| formula | symmetry | theory | modulus of volume elasticity [GPa] | G-modulus [GPa] | Young's modulus (Y) [GPa] | experiment |
|---|---|---|---|---|---|---|
| SrAgBi | P4/nmm, No. 129 | r2SCAN+rVV10 | 44 | 22 | 57 | - |
| rock-salt ScBi | - | r2SCAN+rVV10 | 66 | 38 | 95 | - |
| CsPaO₃ | Cmmm, No. 65 | r2SCAN+rVV10 | 105 | 39 | 105 | - |
| AcSBr | P63mc | r2SCAN+rVV10 | 29 | 14 | 36 | - |
| ThGeTe | I4/mmm, No. 139 | r2SCAN+rVV10 | 82 | 49 | 123 | - |
| Ac₄Rh₃P | Pm3̄m, No. 221 | r2SCAN+rVV10 | 68 | 32 | 82 | - |
| thenardite-type Cd₂SiO₄ | - | r2SCAN | 130 | 46 | 122 | bulk modulus 119.2 GPa (single crystal, 298 K, single-crystal X-ray diffraction in a diamond-anvil cell to 9.51 GPa) |
| CsLuTe₂ | P3̄m1, No. 164 | r2SCAN+rVV10 | 32 | 19 | 47 | - |
| KAlPH | P3m1, No. 156 | r2SCAN+rVV10 | 43 | 28 | 69 | - |
| CsBaAs | F4̄3m, No. 216 | r2SCAN+rVV10 | 21 | 5 | 14 | - |
| Cs₂PdBr₄ | I4/mmm, No. 139 | r2SCAN+rVV10 | 11 | 6 | 15 | - |
| SrAl₂ | Imma, No. 74 | r2SCAN | 47 | 37 | 88 | - |
| LiRhBi | P4/nmm | r2SCAN+rVV10 | 56 | 21 | 57 | - |
| half-Heusler ZrPdPb | - | r2SCAN+rVV10 | 124 | 54 | 142 | - |
| osbornite (TiN) | - | r2SCAN | 298 | 202 | 495 | bulk modulus 325 GPa (cubic), shear modulus 192 GPa (cubic), Young's modulus 440 GPa |